First-principles data

HCoO$_2$ (Cmcm)
functional: r²SCAN
cell parameter a: 2.839 Å
b: 11.25 Å
c lattice constant: 3.766 Å
density ρ: 5.077 g cm⁻³
average nearest-neighbor distance ⟨d$_{NN}$⟩: 1.553 Å
lab value: HCoO2 (NaHF2 type, R-3m): density = 4.92 g/cm³ (X-ray density, X-ray powder diffraction)

Au$_2$Na$_4$SbAs (Amm2), +1.5% biaxial strain in the (100) plane
functional: GGA-PBE
cell parameter a: 5.880 Å
b: 9.297 Å
c lattice constant: 7.424 Å
density ρ: 5.586 g cm⁻³
average nearest-neighbor distance ⟨d$_{NN}$⟩: 2.856 Å
shortest Au–X distance (X in the first shell): 2.533 Å

Pb$_3$SnTi$_2$O$_9$ (lead tin titanium oxide) (P4mm), -0.5% biaxial strain in the (001) plane
functional: GGA-PBEsol
cell parameter a: 3.923 Å
c lattice constant: 12.61 Å
density ρ: 8.387 g cm⁻³
average nearest-neighbor distance ⟨d$_{NN}$⟩: 2.043 Å
shortest O–X distance (X in the first shell): 1.783 Å
distance from oxygen to the furthest atom in its first coordination sphere: 2.280 Å

NbP (niobium phosphide) (I4$_1$md), -3% biaxial strain in the (001) plane
functional: GGA-PBEsol
cell parameter a: 3.220 Å
c lattice constant: 11.66 Å
density ρ: 6.811 g cm⁻³
average nearest-neighbor distance ⟨d$_{NN}$⟩: 2.486 Å
shortest P–X distance (X in the first shell): 2.486 Å
distance from phosphorus to the furthest atom in its first coordination sphere: 2.503 Å
lab value: unstrained NbP (NbP type, room-temperature phase, I41md): a = 3.325, c = 11.38 Å; unstrained NbP (tetragonal, I41md): density = 6.54 g/cm³ (theoretical density)

hexagonal Na3Sb (P63/mmc), +3% uniaxial strain along [1-100]
functional: GGA-PBEsol
cell parameter a: 5.410 Å
c lattice constant: 9.422 Å
density ρ: 2.709 g cm⁻³
average nearest-neighbor distance ⟨d$_{NN}$⟩: 3.104 Å
shortest Sb–X distance (X in the first shell): 3.076 Å
distance from antimony to the furthest atom in its first coordination sphere: 3.586 Å
lab value: unstrained Na3Sb (Na3As type, P63/mmc): density = 2.67 g/cm³; unstrained Na3Sb (α, hexagonal, P63/mmc): a = 5.36, c = 9.5 Å

VNbC$_2$ (vanadium niobium carbide) (P$\bar{6}$m2), -3% biaxial strain in the (0001) plane
functional: GGA-PBE
cell parameter a: 2.874 Å
c lattice constant: 5.598 Å
density ρ: 6.961 g cm⁻³
average nearest-neighbor distance ⟨d$_{NN}$⟩: 2.143 Å
shortest V–X distance (X in the first shell): 2.114 Å
distance from vanadium to the furthest atom in its first coordination sphere: 2.114 Å

rock-salt cesium chloride (Fm$\bar{3}$m), +0.5% uniaxial strain along [111]
functional: GGA-PBEsol
cell parameter a: 6.903 Å
density ρ: 3.400 g cm⁻³
average nearest-neighbor distance ⟨d$_{NN}$⟩: 3.452 Å
shortest Cs–X distance (X in the first shell): 3.452 Å
distance from cesium to the furthest atom in its first coordination sphere: 3.452 Å
mean transverse normal strain: -0.192 %
lab value: unstrained CsCl (halite type, Fm-3m): density = 3.23 g/cm³ (high-temperature phase); unstrained CsCl (β (B1, rock-salt), Fm-3m): a = 7.11 Å (high-temperature phase, above 730 K)

MgSc2S4 (Fd-3m)
functional: GGA-PBEsol
cell parameter a: 10.58 Å
density ρ: 2.717 g cm⁻³
average nearest-neighbor distance ⟨d$_{NN}$⟩: 2.474 Å
lab value: a = 10.627 Å (diffraction)

Al2PAs (R3m), -1.5% uniaxial strain along [11-20]
functional: GGA-PBE
cell parameter a: 3.971 Å
c lattice constant: 19.51 Å
density ρ: 3.019 g cm⁻³
average nearest-neighbor distance ⟨d$_{NN}$⟩: 2.404 Å
shortest P–X distance (X in the first shell): 2.385 Å
distance from phosphorus to the furthest atom in its first coordination sphere: 2.414 Å

Sn$_3$VS$_7$Se (P3m1)
functional: rev-vdW-DF2
cell parameter a: 3.622 Å
c lattice constant: 23.39 Å
density ρ: 4.438 g cm⁻³
average nearest-neighbor distance ⟨d$_{NN}$⟩: 2.553 Å
shortest Sn–X distance (X in the first shell): 2.576 Å
distance from tin to the furthest atom in its first coordination sphere: 2.681 Å

RbCdSb (rubidium cadmium antimonide) (P4/nmm), +1.2% biaxial strain in the (001) plane
functional: r²SCAN
cell parameter a: 4.990 Å
c lattice constant: 8.443 Å
density ρ: 5.048 g cm⁻³
average nearest-neighbor distance ⟨d$_{NN}$⟩: 3.241 Å
shortest Cd–X distance (X in the first shell): 2.997 Å
distance from cadmium to the furthest atom in its first coordination sphere: 2.997 Å
lab value: unstrained RbCdSb (P4/nmm): a = 4.823 Å (single crystal, 100 K, single-crystal X-ray diffraction)

CaCoCr$_3$O$_8$ (calcium cobalt chromium oxide) (R$\bar{3}$m)
functional: PBE+U
cell parameter a: 5.813 Å
c lattice constant: 16.74 Å

Mg4CuSe5 (I4/mmm), +0.75% biaxial strain in the (001) plane
functional: GGA-PBEsol
cell parameter a: 3.831 Å
c lattice constant: 26.75 Å
density ρ: 4.699 g cm⁻³
average nearest-neighbor distance ⟨d$_{NN}$⟩: 2.636 Å
shortest Cu–X distance (X in the first shell): 2.552 Å
distance from copper to the furthest atom in its first coordination sphere: 2.709 Å

MoWSe$_2$Te$_2$ (P3m1)
functional: rev-vdW-DF2
cell parameter a: 3.418 Å
c lattice constant: 27.13 Å
density ρ: 8.381 g cm⁻³
average nearest-neighbor distance ⟨d$_{NN}$⟩: 2.613 Å

Pb3TiZr2O9 (Cmmm), at 12 GPa
functional: r²SCAN
cell parameter a: 5.678 Å
b: 17.12 Å
c lattice constant: 3.990 Å
density ρ: 8.531 g cm⁻³
average nearest-neighbor distance ⟨d$_{NN}$⟩: 2.088 Å

WVS₂Se₂ (P6̄m2)
functional: PBE+D3(BJ)
cell parameter a: 3.217 Å
c lattice constant: 12.10 Å
density ρ: 6.996 g cm⁻³
average nearest-neighbor distance ⟨d$_{NN}$⟩: 2.443 Å

Si$_2$GeC (Cm), +1% uniaxial strain along [010]
functional: GGA-PBEsol
cell parameter a: 12.55 Å
b: 3.485 Å
c lattice constant: 6.096 Å
density ρ: 3.870 g cm⁻³
average nearest-neighbor distance ⟨d$_{NN}$⟩: 2.039 Å
shortest C–X distance (X in the first shell): 1.898 Å

lanthanum silver vanadium oxide (LaAgV₂O₆) (P4/mmm), under 8 GPa
functional: GGA-PBE
cell parameter a: 3.796 Å
c lattice constant: 7.603 Å
density ρ: 6.738 g cm⁻³
average nearest-neighbor distance ⟨d$_{NN}$⟩: 2.038 Å
mean V-site bond distance (CN = 6): 1.904 Å

TiPtSe$_4$ (titanium platinum selenide) (P2/m), at 2 GPa
functional: r2SCAN+D3(BJ)
cell parameter a: 5.691 Å
b: 3.626 Å
c lattice constant: 6.059 Å
density ρ: 7.426 g cm⁻³
average nearest-neighbor distance ⟨d$_{NN}$⟩: 2.522 Å
shortest Pt–X distance (X in the first shell): 2.508 Å

LiAuI$_4$ (lithium gold iodide) (P2$_1$/c), +1% biaxial strain in the (001) plane
functional: PBE+D3(BJ)
cell parameter a: 7.127 Å
b: 4.305 Å
c lattice constant: 14.22 Å
density ρ: 6.100 g cm⁻³
average nearest-neighbor distance ⟨d$_{NN}$⟩: 2.720 Å
shortest Au–X distance (X in the first shell): 2.666 Å
lab value: LiAuI4 (P21/c): a = 7.1, b = 4.339 Å (diffraction, on the paper's own axes)

InGa2AlO6 (R3), +1% uniaxial strain along [0001]
functional: GGA-PBEsol
cell parameter a: 5.078 Å
c lattice constant: 13.61 Å
density ρ: 6.183 g cm⁻³
average nearest-neighbor distance ⟨d$_{NN}$⟩: 1.936 Å
shortest O–X distance (X in the first shell): 1.901 Å
distance from oxygen to the furthest atom in its first coordination sphere: 2.272 Å

MgZnO2 (Pc)
functional: GGA-PBEsol
cell parameter a: 6.079 Å
b: 5.653 Å
c lattice constant: 6.121 Å
density ρ: 4.262 g cm⁻³
average nearest-neighbor distance ⟨d$_{NN}$⟩: 1.967 Å
lattice angle β of the conventional cell: 115.6 degrees

LiTi8O13 (R-3), at 2 GPa
functional: GGA-PBEsol
cell parameter a: 7.640 Å
c lattice constant: 13.84 Å
density ρ: 4.256 g cm⁻³
average nearest-neighbor distance ⟨d$_{NN}$⟩: 1.969 Å
shortest Li–X distance (X in the first shell): 2.734 Å
distance from lithium to the furthest atom in its first coordination sphere: 3.440 Å

ordered HfS$_{0.25}$Se$_{1.75}$ (P3m1), +2% biaxial strain in the (0001) plane
functional: rev-vdW-DF2
cell parameter a: 3.807 Å
c lattice constant: 24.43 Å
density ρ: 7.035 g cm⁻³
average nearest-neighbor distance ⟨d$_{NN}$⟩: 2.673 Å
shortest S–X distance (X in the first shell): 2.574 Å
distance from sulfur to the furthest atom in its first coordination sphere: 2.574 Å